Calculated properties

[DFT-PBEsol] Al₃CoNi₂ [Cmmm]: formation energy = -0.64 eV/atom
[r2SCAN+D3(BJ)] NbPt2S4Te2 [C2/m]: formation energy = -0.47 eV/atom
[vdW-DF-cx] CrCoF6 [R-3] (remark: doubtful: it includes the strain energy of another functional's geometry): formation energy = -2.29 eV/atom
[DFT (LDA)] Au₃YSi₂ [P6/mmm]: formation energy = -0.31 eV/atom
[MS1] ZrU₂ [P6/mmm]: formation energy = 0.16 eV/atom
[PET-MAD-S 1.6+D3(BJ) (machine-learned potential)] Na2HF [P4/mmm]: formation energy = -1.67 eV/atom
[hybrid DFT (HSE06)] Ga₆InN₇ [R3]: formation energy = -0.44 eV/atom
[PET-OMat-S (machine-learned potential)] CuCo₇Ta₃W [P3m1]: formation energy = -0.11 eV/atom
[DFT (LDA)] InGa6As3Sb4 [R3m] (remark: doubtful: it includes the strain energy of another functional's geometry): formation energy = -0.15 eV/atom
[DFT (LDA)] C₅H₅ClISb [P2₁/m] (remark: doubtful: it includes the strain energy of another functional's geometry): formation energy = 0.11 eV/atom
[r2SCAN-L] FeZr₆Sb₂ [P-62m]: formation energy = -0.52 eV/atom
[DFT-PBEsol] Cr₂N [I4₁/amd]: formation energy = -0.45 eV/atom [measured: Cr2N (P-31m): formation enthalpy -30.8 kcal/mol (298.15 K, combustion calorimetry)]
[DFT-PBEsol] La₃SrTe₄ [Cmmm]: formation energy = -1.61 eV/atom
[PET-OMat-S (machine-learned potential)] In2Al2NSb3 [Pmm2]: formation energy = -0.10 eV/atom
[MS-B86bl] MgGeAl₂In₂Te₈ [Cm] (remark: doubtful: it includes the strain energy of another functional's geometry): formation energy = -0.32 eV/atom
[MACE-MPA-0 (machine-learned potential)] RbBeP [P63/mmc]: formation energy = -0.39 eV/atom
[WC] AuSi [P6₃/mmc]: formation energy = 0.10 eV/atom
[DFT-PBEsol] VLi₃O₄ [I-42m]: formation energy = -2.42 eV/atom
[N12] AgCu3Se2 [C2/m] (remark: doubtful: it includes the strain energy of another functional's geometry): formation energy = -0.09 eV/atom
[MACE-MPA-0+D3(BJ) (machine-learned potential)] Nb₂Bi₂BaO₉ [I4/mmm]: formation energy = -2.41 eV/atom
[hybrid DFT (HSE06)] SrWAs3 [C2/m] (remark: doubtful: it includes the strain energy of another functional's geometry): formation energy = -0.22 eV/atom
[hybrid DFT (HSE06)] SrNiCuZn [R3m]: formation energy = -0.15 eV/atom
[DFT-PBEsol] ordered Rb₀.₈Cs₀.₂I [Immm]: formation energy = -1.65 eV/atom
[RPA@r2SCAN] KHCl₂ [P2₁/m] (remark: doubtful: it includes the strain energy of another functional's geometry): formation energy = -1.38 eV/atom
[BEEF-vdW] Sn₂NiU [P4/nmm] (remark: not the ground state; doubtful): formation energy = -0.21 eV/atom
[DFT-PBEsol] GaAuTe₂ [I-42d]: formation energy = -0.16 eV/atom
[GAM] B2 GaRh: formation energy = -1.00 eV/atom [measured: formation enthalpy -146 kJ/mol (give or take 0.024, by direct synthesis calorimetry)]
[mBEEF] ZnPt₅Fe₂ [I4/mmm], ferromagnetically ordered: formation energy = -0.39 eV/atom
[r2SCAN+rVV10] CoMn₅ [Amm2]: formation energy = 0.37 eV/atom
[DFT (r2SCAN)] C₂₈H₁₄S₂ [P-1] (remark: doubtful: it includes the strain energy of another functional's geometry): formation energy = -0.02 eV/atom
[hybrid DFT (HSE06)] RuCu [Pm-3m] (remark: doubtful: it includes the strain energy of another functional's geometry): formation energy = 0.59 eV/atom
[DFT (LDA)] BiMgNaI₆ [P312] (remark: doubtful: it includes the strain energy of another functional's geometry): formation energy = -1.16 eV/atom